Calculated properties

Compound & Space group & Functional & Volume per atom [A^3/atom] & experiment \\
\hline
Nb₂Ta₂Ti₅ & No. 2 & r²SCAN & 17.6 & - \\
Ag₃Yb₅ & No. 140 & r²SCAN & 27.2 & volume 29.33 Å³/atom (diffraction) \\
NbRhAl2 & P4/mmm & r²SCAN & 14.9 & - \\
Sn₅Sc & No. 65 & r²SCAN & 25.6 & - \\
AuPt₄Sr₂As₃ & No. 115 & r²SCAN & 20.4 & - \\
Y3Cu2Al9 & Immm & r²SCAN & 18.3 & - \\
La2AgO2 & I4/mmm & r²SCAN & 22.0 & - \\
Bi₅In₄ & No. 12 & r2SCAN+rVV10 & 30.8 & - \\
CsGdHgS3 & Cmcm & r2SCAN+rVV10 & 28.4 & - \\
MoTiAs₂ & No. 164 & r²SCAN & 16.5 & - \\
CuTlPO₄ & No. 15 & r²SCAN & 15.0 & - \\
CuAgTlBr₃ & No. 11 & r2SCAN+rVV10 & 26.9 & - \\
MgFe4Sn6 & I-42m & r²SCAN & 19.8 & - \\
Pt₁₂NiMn₃ & No. 123 & r²SCAN & 14.8 & - \\
NaCaFeH6 & F-43m & r²SCAN & 9.7 & - \\
MoCs₃Se₃ & No. 12 & r2SCAN+rVV10 & 38.3 & - \\
Ag₅Br₇ & No. 2 & r2SCAN+rVV10 & 25.1 & - \\
AlPtY & No. 11 & r²SCAN & 19.7 & - \\
InZn₇Cu₅ & No. 44 & r²SCAN & 13.8 & - \\
Ba2Ag4Sn5 & Immm & r²SCAN & 27.1 & - \\
Ga₉Pd₂Yb₃ & No. 71 & r²SCAN & 17.9 & - \\
CrWZr & No. 74 & r²SCAN & 17.1 & - \\
K2CdZnF6 & Fm-3m & r²SCAN & 14.9 & - \\
UCuI₆ & No. 5 & r2SCAN+rVV10 & 39.0 & - \\
CuAs2O6 & P42/mnm & r²SCAN & 9.6 & - \\
In₂Ba₃Si₃ & No. 63 & r²SCAN & 30.3 & - \\
In₃CoSc₈ & No. 186 & r²SCAN & 22.0 & - \\
CuBa₂Sb₃ & No. 69 & r2SCAN+rVV10 & 32.7 & - \\
BaNiPaS3 & Cmcm & r²SCAN & 22.7 & - \\
V6PtSi & Pm-3 & r²SCAN & 13.3 & - \\
hafnia & No. 12 & r²SCAN & 14.5 & HfO2 (P21/c): volume 11.53 Å³/atom (diffraction) \\
Rh₂ScSr & No. 123 & r²SCAN & 19.5 & - \\